When the SrPt3Cu2 (21-32) surface (space group P6/mmm) is calculated with DFT (r2SCAN), the E_surf is 1.6 J/m².
We ran DFT (r2SCAN) on the Sr4Ta2Nb4O13 (001) surface (space group I4/mmm) and found that its work function is 2.0 eV.
We ran DFT (r2SCAN) on the (100) surface of SrO3 (space group Aea2) and found that its E_surf is 0.6 J/m².
When Cd3(AsO4)2 (space group P21/c) is calculated with G0W0 with spin-orbit coupling, the calculated bandgap energy is 4.2 eV.
When Nd4TiSn3O14 (space group R-3m) is calculated with DFT (r2SCAN) (remark: 4f moments left out), the magnetization M is 0.0 μ_B/atom.
When the (010) surface of ScCd5 (space group Cmmm) is calculated with RPBE (remark: on (010), C nearest to Cd, O to Sc), the E_ads(dissociated CO2, adjacent fragments, RPBE) is 0.45 eV.
We ran r2SCAN+rVV10 on CuNb3O8 (space group P21/c) and found that its enthalpy of formation is -2.6 eV atom⁻¹.
When YCu5Sn (space group Pnma) is calculated with DFT (r2SCAN), the shear modulus μ is 49 GPa and the E-modulus is 130 GPa.
We ran r2SCAN+rVV10 on AgIn7Te4Se16 (space group I-4) and found that its ρ is 5.67 g/cm3, its formation energy ΔEcp relative to the most competing phases is 50 meV/atom, its E_coh per atom is 3.07 eV atom⁻¹ and its Fermi-level density of states is 0.31 per eV per atom.
When MgSnN2 (space group R-3m) is calculated with r2SCAN+rVV10, the incompressibility is 181 GPa.
We ran r2SCANh on TiBe16Si15As32 (space group I-4) and found that its calculated bandgap energy is 1.6 eV.
We ran r2SCAN+rVV10 on ScIn (space group P4/mmm) and found that its shear modulus μ is 41 GPa and its E-modulus is 105 GPa.
We ran r2SCAN+U+rVV10 on Cr3(PO4)2 (space group P21/c) and found that its enthalpy of formation is -2.3 eV atom⁻¹.
We ran DFT (r2SCAN) on the Zr4PdGa (321) surface (space group I422) and found that its E_surf is 1.8 J/m².
When Ba8HfSn7O24 (space group I4/mmm) is calculated with hybrid DFT (HSE06), the calculated bandgap energy is 3.2 eV.
We ran DFT (r2SCAN) on tetragonal tungsten bronze Ba3Ta5O15 and found that its volume per atom is 14 Å3/atom.
We ran hybrid DFT (HSE06) on Ag3In(PO4)2 (space group C2/m) and found that its calculated Eg^dir is 3.29 eV.
When MgSiAsP (space group I212121) is calculated with DFT (r2SCAN), the electronic dielectric permittivity εel (r2SCAN meta-GGA) is 8.20.
We ran DFT (r2SCAN) on the WNi (012) surface (space group P21/m) (spin-restricted) and found that its E_surf is 3.0 J/m².
We ran DFT (r2SCAN) on the LaIr2O6 (0001) surface (space group P-31m) (remark: on (0001), next to La and O) and found that its r2SCAN dissociative adsorption energy of H2 (adjacent fragments) is 0.32 eV.
When NdAu2Al3 (space group P6/mmm) is calculated with DFT (r2SCAN), the enthalpy of formation is -0.7 eV atom⁻¹.
We ran DFT (r2SCAN) on NbPtSi (space group Pnma) and found that its enthalpy of formation is -0.9 eV atom⁻¹.
When HfAu3 (space group Pmmn) is calculated with DFT (r2SCAN), the incompressibility is 168 GPa.
We ran DFT (r2SCAN) on La3Nb2N6 (space group I4/mmm) and found that its volume per atom is 15 Å3/atom. Measurements on it find a volume of 15.17 Å³/atom (155 K, diffraction).
We ran DFT (r2SCAN) on NiF3 (space group R-3) and found that its shear modulus μ is 49 GPa and its E-modulus is 116 GPa.
When a titanium-for-bismuth substitution in Bi2O2S (space group Pnnm) is calculated with the study of a defect (r2SCAN, against HSE06's band edges), the E_f(defect) at EF = (EV + EC)/2 for the most favorable chemical potentials is 1.27 eV.
We ran DFT (r2SCAN) on the (10-11) surface of ZrPtAl (space group P-62m) and found that its E_surf is 1.9 J/m².
When the LiTi4N5 (101) surface (space group C2/m) is calculated with DFT (r2SCAN), the work function is 3.1 eV.
We ran r2SCAN+rVV10 on the Tb5Se6 (010) surface (space group C2/m) and found that its E_surf is 0.7 J/m².
We ran r2SCAN+rVV10 on the (101) surface of Ag2CdGeTe2S2 (space group C2) and found that its E_surf is 0.4 J/m².
When Hf2TiC2 (space group C2/m) is calculated with r2SCAN+rVV10, the magnetization M is 0.0 μ_B/atom.
When the Nb2Co3Ge (11-23) surface (space group P63/mmc) (spin-restricted) is calculated with DFT (PBEsol), the E_surf is 2.7 J/m².